- YAlO3 [Imma], under 9 GPa pressure: DFT-LDA atomic volume 9.4 Å3/atom; vs experiment: YAlO3 (P63/mmc) at ambient pressure: volume 12.34 Å³/atom (diffraction)
- SiSe2 [C2], biaxially strained by -1% in the (001) plane: DFT (PBEsol) atomic volume 30.2 Å3/atom; vs experiment: unstrained SiSe2 (Ibam): volume 28.28 Å³/atom (diffraction)
- Ge5Si7 [Cm]: DFT (PBEsol) atomic volume 21.1 Å3/atom
- MnAgAl4 [I4/mmm]: SevenNet-0 (machine-learned potential) atomic volume 17.0 Å3/atom
- MoRh [R-3m], biaxially strained by +2% in the (0001) plane: DFT (PBEsol) atomic volume 14.8 Å3/atom
- W2MoO9 [Cmmm]: MACE-MPA-0 (machine-learned potential) atomic volume 15.6 Å3/atom
- GeBiSbSe4 [I-4m2]: DFT (PBE) atomic volume 27.4 Å3/atom
- GeSb2Se4 [I-4m2]: DFT (PBEsol) atomic volume 25.4 Å3/atom
- Sr4SeS3 [Pm-3m]: WC atomic volume 27.5 Å3/atom
- YLaCl6 [P-6], biaxially strained by +3% in the (0001) plane: PET-OMat-S+D3(BJ) (machine-learned potential) atomic volume 25.4 Å3/atom
- YSc2InN4 [I-4m2]: DFT (PBE) atomic volume 12.8 Å3/atom
- SnSiC2 [P3m1]: DFT (PBE) atomic volume 13.4 Å3/atom
- B2NAs [P-6m2]: rev-vdW-DF2 atomic volume 13.4 Å3/atom
- WMoS3Se [P3m1], biaxially strained by -1.6% in the (0001) plane: PET-OMat-S+D3(BJ) (machine-learned potential) atomic volume 17.6 Å3/atom
- Mg3CdO4 [Pm-3m]: PET-OMAD-S (machine-learned potential) atomic volume 10.6 Å3/atom
- PbZnSe2 [R-3m]: DFT-LDA atomic volume 26.0 Å3/atom